At the DFT-LDA level, Y2Zn2Te (P-6m2) shows a mean atomic volume of 22.8 A^3/atom.
At the PET-OMat-S (machine-learned potential) level, La2TeTi (R-3m) (on the lattice of La2IrTe) shows a lowest zone-center optical phonon frequency (negative if imaginary) of 88.08 1/cm.
According to PET-OMAD-S (machine-learned potential), SiV5 (Cmmm) (at 4.5 GPa) (remark: without LO-TO splitting) has a highest-frequency Γ mode without LO–TO splitting of 409 1/cm.
According to SevenNet-l3i5 (machine-learned potential), BaRh2Sn2 (I4/mmm) has an incompressibility of 54 GPa.
According to BEEF-vdW, ordered Ta2.5Nb1.5Au (Amm2) has a formation energy of -0.03 eV/atom.
According to SevenNet-l3i5 (machine-learned potential), MoNi2 (Cmcm) has a mean atomic volume of 12.4 A^3/atom.
At the r²SCAN level, AsIn4NSb2 (Pmm2) shows a mean atomic volume of 27.7 A^3/atom.
At the SOGGA level, Zr4Ta4CuAu3 (I4mm) shows a density of states within about 0.4 eV of the Fermi energy of 0.809 states/eV per atom.
According to DFT-LDA, SnSi5C6 (P1) has a mean atomic volume of 11.3 A^3/atom.
At the GGA-PBEsol level, LuZrTi2P2 (I4mm) (remark: without LO-TO splitting) shows a highest-frequency Γ mode without LO–TO splitting of 355 1/cm.
At the r2SCAN+SOC level, Ag4Sb2Sr (R-3m) shows a computed E_g of 0.00 eV.
At the DFT-LDA level, NaHClBr (Cm) shows an electron effective mass of 1.45 m0.
According to HSE, Na4Pt2S2TeSe (Cm) has a mean atomic volume of 23.6 A^3/atom.
According to r²SCAN, CN3Zr4 (Pmmm) has a density of states within about 0.2 eV of the Fermi energy of 0.310 states/eV per atom, a Hill-averaged shear modulus G_H of 168.6 GPa, a Hill-averaged Young's modulus of 414.3 GPa, a Poisson's ratio (Hill) of 0.229, a polycrystalline longitudinal sound velocity of 8.244 km/s and an isotropic aggregate V_S of 4.888 km/s.
According to SCAN+rVV10, In3Te4 (R-3m) has a density of states within about 0.2 eV of the Fermi energy of 0.211 states/eV per atom.
According to r²SCAN, chalcopyrite silver gallium sulfide (I-42d) has a Hill-averaged shear modulus G_H of 20.38 GPa, a Hill-averaged Young's modulus of 55.71 GPa, a single-crystal elastic constant C11 of 92.27 GPa, a single-crystal elastic constant C12 of 60.87 GPa, a single-crystal elastic constant C13 of 60.50 GPa and a single-crystal elastic constant C33 of 79.81 GPa. When it is measured, the shear modulus is 19 GPa, the Young's modulus is 52 GPa, the C11 is 87.9 GPa (chalcopyrite, Brillouin scattering), the C12 is 58.4 GPa (tetragonal, single crystal, 298 K), the C13 is 59.6 GPa (average of published measurements) and the C33 is 75.8 GPa (tetragonal, single crystal, 298 K).
According to MACE-MPA-0 (machine-learned potential), full-Heusler AlCo2Mn (+1.6% biaxial strain in the (001) plane) has a mean atomic volume of 11.9 A^3/atom.
According to DFT-LDA, K4GaBr5 (I4) has a mean atomic volume of 31.2 A^3/atom.
At the GGA-PBEsol level, MgY3N (Pm-3m) (-3% biaxial strain in the (001) plane) shows an E_strained − E_unstrained of 21.95 meV per atom and a mean in-plane stress σ_∥ (positive = tensile) of -5.557 GPa.
According to DFT-LDA, InOs2Ta (Fm-3m) has a formation energy of -0.04 eV/atom.
According to OFR2, ordered In0.2Ga0.8P0.6Sb0.4 (R3m) has a mean atomic volume of 24.3 A^3/atom.
According to HSE, Fe2Ge2La (I4/mmm) (+1.6% uniaxial strain along [100]) has a computed E_g of 0.00 eV. In the lab, unstrained Fe2Ge2La (I4/mmm) shows a band gap of 0 eV (a metal, no gap).
According to HSE, Mo2NbV (Fm-3m) has a mean atomic volume of 15.3 A^3/atom.
At the r2SCAN+rVV10 level, h-boron nitride (P63/mmc) (+2.4% uniaxial strain along [1-100]) shows a mean atomic volume of 8.9 A^3/atom. When unstrained BN (P63/mmc) is measured, the volume is 9.04 Å³/atom (diffraction).
At the mTASK level, CaAl2Ge2 (P-3m1) (on the lattice of YAl2Ge2) shows a density of states within about 0.2 eV of the Fermi energy of 0.054 states/eV per atom.
According to r2SCAN+SOC, HgZnCdSe3 (Cc) (remark: doubtful: it includes the strain energy of another functional's geometry) has a formation energy of -0.62 eV/atom.
At the GGA-PBEsol level, Ba2H7Tc (Cm) shows a lowest zone-center optical phonon frequency (negative if imaginary) of 61.13 1/cm.
According to rVV10, As4Se5 (P21/m) (at 1.5 GPa) has a mean atomic volume of 26.5 A^3/atom.
According to r²SCAN, FeKO6Pb2 (R3) (remark: not the ground state) has a mean atomic volume of 14.7 A^3/atom.
At the GGA-PBEsol level, AlAg2 (I4/mmm) shows a mean atomic volume of 16.0 A^3/atom.
According to GGA-PBEsol, Ba4O10Si3 (I4/mmm) has a lowest zone-center optical phonon frequency (negative if imaginary) of -103.4 1/cm.
According to HSE, Ga5In2Sb7 (R3m) has a formation energy of -0.23 eV/atom.